When CoPt (P4/mmm) is measured, the volume is 13.34 Å³/atom (diffraction). We ran MEAM (force field) on L11 CoPt and found that its cell volume per atom is 13.6 A^3/atom.

When rhombohedral As3 Sn5 [R3m] is calculated with PET-OMAD-S (machine-learned potential), the heat of formation is -0.03 eV/atom.

When rock-salt ScSb [Fm-3m] (on the lattice of ScBi) is calculated with DFT (PBE), the total DOS at the Fermi energy is 0.177 states/eV per atom and the avg. Fermi velocity vF is 6.086 10⁵ m/s.

We ran RPBE on cubic Cu1 Zr1 [Pm3̄m] (remark: doubtful: it includes the strain energy of another functional's geometry) and found that its heat of formation is -0.11 eV/atom.

We ran PBEsol+D3(BJ) on TeF4 [P212121] (+1.5% shear strain between [001] and [010]) and found that its average electron effective mass is 1.11 m0.

When monoclinic Hf3 N8 Ti5 [P2/m] ((001) biaxial strain, ε∥ = +3%, ε⊥ = 0) is calculated with r²SCAN+rVV10, the density of electronic states g(E) within roughly 0.4 eV on either side of the Fermi level is 0.419 states/eV per atom.

We ran PBE+U on monoclinic Li3 Mg1 O16 V8 [Cm] and found that its maximum local spin moment is 1.940 Bohr magnetons.

Experimentally, unstrained CaO (NaCl type, Fm-3m) has a smallest direct gap of 6.88 eV (single crystal, 2 K, direct gap at X point). We ran GW (G₀W₀@PBEsol) on B1 CaO (+2% (001) biaxial strain) and found that its calculated lowest direct bandgap is 5.928 eV.

When monoclinic Hf2 Mo1 N4 W1 [C2/m] is calculated with DFT (PBEsol), the cell volume per atom is 10.7 A^3/atom.

We ran MACE-MPA-0 (machine-learned potential) on trigonal La1 Lu2 O6 Y1 [P3̄m1] and found that its G_VRH is 58.73 GPa, its polycrystalline Young's modulus (Hill) is 154.4 GPa, its elastic stiffness coefficient c11 is 231.4 GPa, its elastic stiffness coefficient c12 is 128.0 GPa, its elastic stiffness coefficient c13 is 84.53 GPa and its elastic stiffness coefficient c33 is 205.3 GPa.

When monoclinic Be1 Ga2 O4 [P2₁/m] is calculated with DFT (PBE), the a-axis lattice constant is 7.838 Å, the lattice parameter b is 3.041 Å, the unit cell dimension c is 7.846 Å, the density ρ is 4.332 g/cm3, the nearest-neighbor distance averaged over all atoms is 1.749 Å and the angle β between the conventional lattice vectors a and c is 119.4 °.

We ran DFT (PBE) on hexagonal Al3 Co2 Mn3 [P6̄m2] and found that its density ρ is 5.562 g/cm3, its nearest-neighbor distance averaged over all atoms is 2.407 Å, its a-axis lattice constant is 4.082 Å, its unit cell dimension c is 7.521 Å and its average distance from the Co site to its 11 nearest neighbors is 2.559 Å.

We ran PET-OMAD-S (machine-learned potential) on tetragonal Ba2 Nb1 O6 Zr1 [P4/mmm] (-2.4% (100) biaxial strain) and found that its cell volume per atom is 13.6 A^3/atom.

When tetragonal Be1 Li1 P1 [P4/nmm] is calculated with DFT (PBEsol) (remark: doubtful: it includes the strain energy of another functional's geometry), the heat of formation is -0.60 eV/atom.

When monoclinic Al3 Ga1 N4 [Pm] (Pm ordered phase, 42% dissimilar pairs) is calculated with MACE-MPA-0 (machine-learned potential), the cell volume per atom is 10.9 A^3/atom.

In the lab, Cu4 K1 S3 (P4/mmm) shows a density of 4.565 g/cm³ (tetragonal, X-ray density) and a = 3.908, c = 9.28 Å (Cu4 K1 S3 type, single crystal, X-ray diffraction). We ran r2SCAN meta-GGA on tetragonal Cu4 K1 S3 [P4/mmm] and found that its density ρ is 4.682 g/cm3, its nearest-neighbor distance averaged over all atoms is 2.441 Å, its a-axis lattice constant is 3.852 Å, its unit cell dimension c is 9.307 Å and its average distance from the K site to its 20 nearest neighbors is 3.583 Å.

We ran Stillinger-Weber (force field) on an ultrathin sheet of Mo1 S4 W1 (biaxially strained in plane by -1%) and found that its lowest optical phonon frequency at Γ (imaginary shown as negative) is 142.4 1/cm.

When CsCl-type KI ((110) biaxial strain, ε∥ = +2.4%, ε⊥ = 0) is calculated with DFT (PBEsol), the harmonic mean of the directional hole effective masses is 0.823 m0, the E_strain is 4.126 meV atom⁻¹ and the mean biaxial stress (tension positive) is 0.698 GPa.

When antiperovskite Sc₃InC [Pm3̄m] is calculated with SCAN, the cell volume per atom is 18.6 A^3/atom.

We ran DFT (PBEsol) on Pd2Si [Fm-3m] and found that its compression modulus is 182 GPa.

We ran PET-OMat-S (machine-learned potential) on trigonal Al1 Ga1 N2 [P3m1] (+3% (0001) biaxial strain) and found that its E_strain is 24.88 meV atom⁻¹ and its mean biaxial stress (tension positive) is 11.28 GPa.

We ran PBE+D3(BJ) on trigonal S1 Se1 Te2 Zr2 [P3m1] (+2% [11̄00] uniaxial strain) and found that its calculated bandgap is 0.00 eV.

When O3-NaRhO₂ [R3̄m] ((0001) biaxial strain, ε∥ = +3%, ε⊥ = 0) is calculated with DFT (PBEsol), the average electron effective mass is 0.92 m0.

We ran DFT (PBEsol) on CaZn3S3Se [P3m1] and found that its calculated bandgap is 1.66 eV.